Simulation summary

Formula	Symmetry	System	Functional	Remark	Result	experiment
LaGdLu$_2$Co$_4$Si$_4$	Imm2	-	LDA+U	doubtful: it includes the strain energy of another functional's geometry	enthalpy of mixing ΔH$_{mix}$ from the Imma end members LaLuCo$_2$Si$_2$ and GdLuCo$_2$Si$_2$ 6.661 meV per atom	-
Ag2HgGeSe2Te2	Fmm2	-3% uniaxial strain along [100]	SG4	-	volume per atom 28.2 A^3/atom	-
Ga$_4$SeS$_3$	Cm	-	M06-SX	-	calculated direct band gap 2.484 eV	-
CaCdGe	P4/nmm	-	HISS+SOC	-	calculated VBM–CBM gap 0.00 eV	-
Sc$_2$HfAg	P4/mmm	-	r²SCAN	-	ρ(300 K) 40.5 μΩ cm	-
Ba$_2$Cu$_2$MnO$_2$Se$_2$	I4/mmm	-	HSE06	-	volume per atom 18.9 A^3/atom	-
InAl$_3$N$_4$	Pmm2	-	r²SCAN	-	lowest zone-center optical phonon frequency (negative if imaginary) 144.2 cm-1; mean clamped-ion dielectric constant 4.897; directionally averaged long-wavelength refractive index 2.213	-
CdZn$_2$In$_2$O$_6$	R3m	-	HSE06	without LO-TO splitting	highest phonon wavenumber at q = 0 (without LO–TO splitting) 672 cm-1	-
VIr$_2$Zn	P4/mmm	-	PBEsol+DMFT	-	largest local d moment surviving at long times in the paramagnet 0.276 Bohr magnetons; maximum short-time (τ = 0) d-shell moment 1.814 Bohr magnetons; quasiparticle mass enhancement 1/Z 1.192	-
Ca$_3$Zn$_3$BiAs$_2$H$_3$	R3	on the lattice of Ca3Zn3BiSb2H3	PBEsol	-	lowest zone-center optical phonon frequency (negative if imaginary) 60.41 cm-1	-
Pb7HgTe8	Pmmm	-	r²SCAN	doubtful: the gap is so narrow that the bands may be inverted	electron effective mass m* 0.22 m_e	-
A15 V$_3$Sn	-	+0.5% biaxial strain in the (001) plane	r²SCAN	-	electronic DOS in a window of about ±0.2 eV centered on the Fermi energy 1.403 states/eV per atom; energy relative to the unstrained structure 0.731 meV per atom; mean biaxial stress (tension positive) 1.375 GPa	-
Y4ZnGa3	P4/mmm	-	PET-OMat-S (machine-learned potential)	-	volume per atom 22.8 A^3/atom	-
Ba$_2$MgB$_2$O$_6$	R$\bar{3}$m	-	PBEsol	-	mean clamped-ion dielectric constant 3.556; directionally averaged long-wavelength refractive index 1.886; birefringence n$_∥$ − n$_⊥$ relative to the optic axis -0.129	-
B1 burnt lime	-	-	SevenNet-l3i5 (machine-learned potential)	-	volume per atom 14.2 A^3/atom	volume = 13.94 Å³/atom (298 K, diffraction)
Mg$_5$ZnTe$_6$	P$\bar{3}$1m	-1% uniaxial strain along [0001]	PBEsol	without LO-TO splitting	highest phonon wavenumber at q = 0 (without LO–TO splitting) 295 cm-1	-